Calculated properties

Nd-Cu-Ga compound NdCuGa3 [#107] by rMS-RPBEl -> average volume per atom 19 Å³/atom; vs measured: volume 18.29 Å³/atom (200 K, diffraction)
ordered Hg0.25Zn0.75S0.75Te0.25 [#160], -1.6% equibiaxial strain in (0001) by DFT (PBEsol) -> average volume per atom 22 Å³/atom